| Formula | Space group | System | Method | Remark | Volume [Å³/atom] | experiment |
|---|---|---|---|---|---|---|
| ordered Sn0.5Si3.5C | Cm, no. 8 | - | DFT-r2SCAN | - | 17 | - |
| SbAlBr6 | C2/m, no. 12 | - | rev-vdW-DF2 | - | 34 | - |
| CaSrTi2O6 | I-42m, no. 121 | at 4 GPa | MACE-MPA-0 (machine-learned potential) | - | 12 | - |
| antiperovskite Sr3GeO | Pnma, no. 62 | at 2 GPa | DFT (LDA) | - | 23 | Sr3GeO (Pnma) at ambient pressure: volume = 25.73 Å³/atom (diffraction) |
| HfZr2VN4 | C2, no. 5 | - | DFT-PBEsol | - | 11 | - |
| NaTiSe4 | P21/c, no. 14 | +2% biaxial strain in the (010) plane | DFT-HSE06 | - | 26 | unstrained NaTiSe4 (P21/c): volume = 23.86 Å³/atom (diffraction) |
| BaCaGeS4 | P21/m, no. 11 | - | PET-OMAD-S (machine-learned potential) | - | 25 | - |
| MnFe2Ni | P4/mmm, no. 123 | - | DFT (LDA) | doubtful | 10 | - |
| Nb3Zr3VBi2 | P-62m, no. 189 | - | PET-OMat-S (machine-learned potential) | - | 21 | - |
| YAgCuPb | F-43m, no. 216 | - | optPBE-vdW | - | 22 | - |
| ordered Sn0.75Si0.25O2 | I-42m, no. 121 | - | vdW-DF2 | - | 12 | - |
| Sr2NbIrO6 | Fm-3m, no. 225 | - | DFT-PBEsol | - | 13 | - |